DFT results

When the Zr-V-Tc compound ZrVTc (space group Imma, orthorhombic) is calculated with r²SCAN, the elongation of the equilibrium crystal shape is 1, the equilibrium morphology flatness is 1.017, the mean specific surface energy of the Wulff polyhedron is 2.72 J m-2, the ΔE_f (5 nm particle) is -0.007 eV per atom and the equilibrium morphology sphericity is 0.97.
When Sr₂MgB₂O₆ (space group C2/m, monoclinic) is calculated with r²SCAN, the ΔH_f is -3.06 eV per atom.
When InGaO2 (space group Ima2) is calculated with r²SCAN, the shear modulus G is 36 GPa and the Young's modulus (Y) is 91 GPa.
We ran r²SCAN+rVV10 on lanthanum zirconium oxide (La₂Zr₂O₇) (space group Fd3̄m, cubic) and found that its ΔH_f is -3.87 eV per atom. In the lab, La2Zr2O7 (Fd-3m) shows a formation enthalpy of -4102 kJ/mol (powder, 298 K, high-temperature oxide melt drop solution calorimetry).
When the Cr-Rh-Ga compound CrRh₆Ga₅ (space group Cmmm, orthorhombic) is calculated with r²SCAN, the Fermi velocity (RMS average) is 3.91 10⁵ m/s, the ħω_p,a is 3.45 eV, the ω_p (E ∥ b) is 3.15 eV and the c-axis plasma frequency is 2.67 eV.
We ran r²SCAN on ZrNb4 (space group C2/m) and found that its shear modulus G is 15 GPa and its Young's modulus (Y) is 44 GPa.
When BiPbSe₂F (space group P4/nmm, tetragonal) is calculated with HSE06, the calculated E_g^dir is 1.21 eV and the calculated band gap including spin-orbit coupling is 0.53 eV.
We ran r²SCAN+rVV10 on Zn₂Hg₃Se₄S (space group Imm2, orthorhombic) and found that its ΔH_f is -0.45 eV per atom.
When the (100) facet of KSbO₃ (space group Fd3̄m, cubic) is calculated with HSE06, as a correction to r²SCAN+rVV10, the IP (HSE06) is 8.09 eV and the HSE06 electron affinity of the most stable surface is 4.88 eV.
When the (3̄11) facet of nickel hafnium oxide (NiHf₁₅O₃₂) (space group P1, triclinic) (NM calculation) is calculated with r²SCAN (remark: may be polar), the γ_surf is 1.39 J m-2.
When cesium chromium sulfide (CsCr₅S₈) (space group C2/m, monoclinic) is calculated with HSE06, the calculated E_g^dir is 2.07 eV.
We ran r²SCAN on Sm (space group Im-3m) (no spin) and found that its cell volume per atom is 34.3 Å³/atom. Experiment gives Sm (P63/mmc) a volume of 33.79 Å³/atom (diffraction).
When alacranite (As₈S₉) (gap: G0W0, wavelength: 589, thickness: 500) is calculated with r²SCAN+rVV10 with independent particles and G0W0's gap, the polarization anisotropy of the absorption onset is 0.22 eV, the abs. coeff. (589 nm) is 0.00 per μm, the theoretical maximum solar cell efficiency for a film 500 nm thick is 4.2 %, the ion-clamped dielectric constant within the independent-particle approximation (IPA) is 6.46 and the Abbe number (ν_d) is 11.4.
When the (100) facet of potassium yttrium copper selenide (K₂Y₄Cu₄Se₉) (space group C2/m, monoclinic) is calculated with r²SCAN, the γ_surf is 0.44 J m-2.
When the (111) surface of VIr3 (space group Pm-3m) is calculated with r²SCAN, the γ_surf is 2.75 J m-2.
We ran r²SCAN on tantalum zinc boride (Ta₄ZnB) (space group P4/mcc, tetragonal) and found that its shear modulus G is 129 GPa and its Young's modulus (Y) is 322 GPa.
We ran HSE06 on calcium copper oxide (CaCu₂O₄) (space group I4₁/a, tetragonal) and found that its calculated band gap is 2.27 eV.
We ran an optimally tuned hybrid with spin-orbit coupling on silver cadmium indium sulfide (AgCd₂InS₄) (space group Pmn2₁, orthorhombic) and found that its calculated band gap is 2.29 eV.
We ran r²SCAN on thallium samarium fluoride (TlSmF₄) (space group Pnma, orthorhombic) and found that its separation between the STH level and the top of the valence band is 2.97 eV, its hole self-trapping energy is 1.25 eV and its self-trapped hole (STH) migration energy is 0.35 eV.
When calcium gallium nitride (Ca₃GaN₃) (space group P6₃/m, hexagonal) is calculated with HSE06, the calculated band gap is 1.88 eV.
When the (112) facet of Ti-V-Mo compound Ti₃VMo (space group P2₁/m, monoclinic) is calculated with r²SCAN, the γ_surf is 2.29 J m-2.
We ran r²SCAN on BaBS3 (space group P1) and found that its ΔH_f is -1.28 eV per atom.
When Mo on In's site in ZnInAlO4 (space group Cmcm) is calculated with the study of a defect in HSE06 (with r²SCAN's lattice and size correction), the E_C − E_D (HSE06) is 0.73 eV and the HSE06 depth of the defect's deepest level from the nearer band edge is 1.37 eV.
When Ag₂₄S₈BrF₇ (space group R3, rhombohedral) is calculated with evGW0, the calculated band gap is 1.73 eV.